With DFT-r2SCAN, we obtain for Nb2FeNiSn2 (I-42d) a r2SCAN-calculated gap in the absence of spin-orbit effects of 0.54 eV.

Calculations on Rb₃NaHg₂H₈ (#164) with DFT-r2SCAN yield a r2SCAN-calculated gap in the absence of spin-orbit effects of 3.55 eV.

Calculations on ZnBe₃Te₄ (#215) with DFT-r2SCAN yield a r2SCAN-calculated gap in the absence of spin-orbit effects of 2.26 eV.

Calculations on CuIn₅Te₈ (#111) with DFT-r2SCAN yield a r2SCAN-calculated gap in the absence of spin-orbit effects of 0.69 eV. In the lab, CuIn5Te8 (alloy, I-42m) shows a band gap of 0.94 eV (UV-vis absorption).